Within PET-MAD-S 1.6 (machine-learned potential), Ba2TiSnO6 (No. 123) (uniaxial strain ∥ [001]: -1.2%) is found to have an atomic volume of 13.4 A^3/atom.

SbMnO3 (No. 194) was studied in PBEsol, where its atomic volume equals 12.7 A^3/atom.

Within MS2, Cu2TeSe (No. 187) ((0001) in-plane biaxial strain of -2%) is found to have an atomic volume of 17.8 A^3/atom.

Mg2Cu (P6222) was studied in EAM (force field) (remark: doubtful: it relaxed to a cell whose proportions differ from the given one's by over 8%), where its atomic volume equals 19.6 A^3/atom. When Mg2Cu (Fddd) is measured, the volume is 18.22 Å³/atom (diffraction).